Simulation summary

- Co4Fe4Pd3PtNi4 (space group C2/m): BEEF-vdW (remark: doubtful: it includes the strain energy of another functional's geometry) formation energy 0.0 eV per atom
- hexagonal CdTe: DD-r2SCANH calculated widest gap near the Fermi level 1.946 eV, calculated gap between filled and empty levels 1.946 eV [measured: CdTe (P63mc): band gap 1.47 eV (film, UV-Vis absorption)]
- cubic AgIrScZr (space group #216): HSE06 (remark: doubtful: it includes the strain energy of another functional's geometry) formation energy -0.6 eV per atom
- orthorhombic AuMg<sub>2</sub>Y (0 1 0) surface (space group #63), film thickness 15.2 Å: PBEsol surface energy 1.0 J/m²